First-principles data

Q: What does sX-LDA give for SeBr3 (#8) (external pressure of 2 GPa)?
A: The theoretical direct gap Eg,dir is 2.015 eV.

Task: estimate the DFT (PBEsol) result for RbLiCuAs (P21/m) (+2% biaxial strain in the (001) plane).
Answer: CBM effective mass 0.29 m0

Q: What does MS-PBEl give for ReNi7 (Fm-3m)?
A: The D(E) averaged from about 0.2 eV below to about 0.2 eV above EF is 1.339 states/eV per atom, the spin polarisation near the Fermi level is -25.48 % and the largest local spin magnetic moment μ_spin is 0.923 Bohr magnetons.

In experiments on CO2 (alpha-CO2 (cubic), Pa-3), the highest zone-centre phonon is 2344 cm⁻¹ (film, 65 K, infrared transmission spectroscopy).
Q: What does DFT-LDA give for CO2 (#136) (external pressure of 2 GPa) (remark: without LO-TO splitting)?
A: The top zone-centre optical mode is 2393 1/cm.

Q: What does vdW-DF-cx give for SiHBr3 (P63) (at 2 GPa)?
A: The theoretical direct gap Eg,dir is 4.008 eV.

Task: estimate the SevenNet-l3i5 (machine-learned potential) result for W6AgSe8 (#148).
Answer: ΔHf -0.3 eV per atom

Task: estimate the DFT (PBEsol) result for ordered W0.5Mo0.5Ni (#123) (using the WMoRu2 cell parameters).
Answer: single-crystal elastic constant C13 111.1 GPa, single-crystal elastic constant C33 215.5 GPa, single-crystal elastic constant C44 109.0 GPa, Voigt-Reuss-Hill Poisson ratio ν_VRH 0.290, polycrystalline longitudinal elastic wave velocity vl 4.706 km s⁻¹ and shear sound speed (polycrystalline) 2.561 km s⁻¹

Task: estimate the DFT (PBEsol) result for Pb3MgSe4 (#139).
Answer: bulk elastic modulus 55 GPa